DFT results

HSE run on Cu2ZnGeS3Te (Cm), applied [001]–[010] shear of +3% finished: theoretical band gap = 1.21 eV
HISS+SOC run on Cu2TlAlTe4 (I-42m) finished: theoretical band gap = 0.39 eV
DFT-LDA run on CsScS2 (P63/mmc), at 6 GPa finished: theoretical band gap = 1.10 eV
HSE03 run on Ta2Co (I4/mcm) finished: theoretical band gap = 0.00 eV [expt.: band gap 0 eV (C16, a metal, no gap)]
LDA (VWN) run on IrIn6 (P4/mmm) finished: theoretical band gap = 0.00 eV
HSE run on BaZnO2 (Cmcm), biaxially strained by +1% in the (010) plane finished: theoretical band gap = 3.80 eV
GGA-PBEsol run on Ba2Bi3 (Immm), biaxially strained by -2% in the (001) plane finished: theoretical band gap = 0.00 eV [expt.: unstrained Ba2Bi3 (Immm): band gap 0 eV (a metal, no gap)]
HSEsol run on Pt8NiPd (P4/m), biaxially strained by +0.8% in the (001) plane finished: theoretical band gap = 0.00 eV
optB88-vdW run on LaPd4Pt (Cmmm) finished: theoretical band gap = 0.00 eV
GGA-PBEsol run on Rb2CaThO4 (P2/m), +3.6% biaxial strain parallel to (010), zero out-of-plane strain finished: theoretical band gap = 2.77 eV
HSE run on CuCoS2 (P21/m) (remark: doubtful) finished: theoretical band gap = 1.34 eV
HSE run on KO2Cl (C2/c) finished: theoretical band gap = 4.70 eV
SCAN+rVV10 run on Mg2B (P-3m1) finished: theoretical band gap = 0.00 eV
r²SCANh run on Lu3InS6 (R3), on the lattice of Y3InS6 finished: theoretical band gap = 2.76 eV
GGA-PBEsol run on Mg3BN3 (P4/mmm), uniaxial ε_[001] = +2.4%, ε⊥ = 0 finished: theoretical band gap = 0.33 eV
rVV10 run on ordered GaSe0.5S0.5 (R3m), uniaxial ε_[1-100] = +1%, ε⊥ = 0 finished: theoretical band gap = 0.46 eV
r²SCAN+D3(BJ) run on HgBe4STe4 (R3m) finished: theoretical band gap = 0.69 eV
TM run on SO2 (P21), external pressure of 3 GPa finished: theoretical band gap = 2.30 eV
vdW-DF3-opt2 run on ZnBiI (Cmcm), +1.6% uniaxial strain along [001], other dimensions held finished: theoretical band gap = 0.00 eV
RS-DDH run on ordered Cs0.5K1.5ZnSe2 (Cm) finished: theoretical band gap = 3.75 eV
DFT-LDA run on CsNaCdSe2 (I-4m2) finished: theoretical band gap = 1.23 eV
SG4 run on SrCaPtCu (F-43m), on the lattice of SrCaPtAu finished: theoretical band gap = 0.00 eV
TM run on half-Heusler NbIrGe, uniaxial ε_[111] = +3%, ε⊥ = 0 finished: theoretical band gap = 0.64 eV
DFT-LDA run on MoSiN2 (P3m1) finished: theoretical band gap = 0.00 eV
DD-r²SCANH run on Rb2SrOsO6 (Fm-3m) finished: theoretical band gap = 3.01 eV
HSE run on Cu3Ti (Fm-3m) finished: theoretical band gap = 0.00 eV
HSE run on In6P2AsSb3 (P3m1) finished: theoretical band gap = 0.00 eV
BEEF-vdW run on Ta2Si (P4/nmm) finished: theoretical band gap = 0.00 eV [expt.: Ta2Si (I4/mcm): band gap 0 eV (metallic, no gap)]
HSE run on Na2ZnGeS3Te (Cm) finished: theoretical band gap = 1.76 eV
r²SCAN run on Rb2LaBiTe4 (P2/m) finished: theoretical band gap = 1.78 eV
DSH run on NaYAs2O7 (C2) finished: theoretical band gap = 8.13 eV
r²SCAN+SOC run on ordered BeZn1.5Cd0.5SeTe2 (C2), -1% strain applied along the [100] axis finished: theoretical band gap = 1.56 eV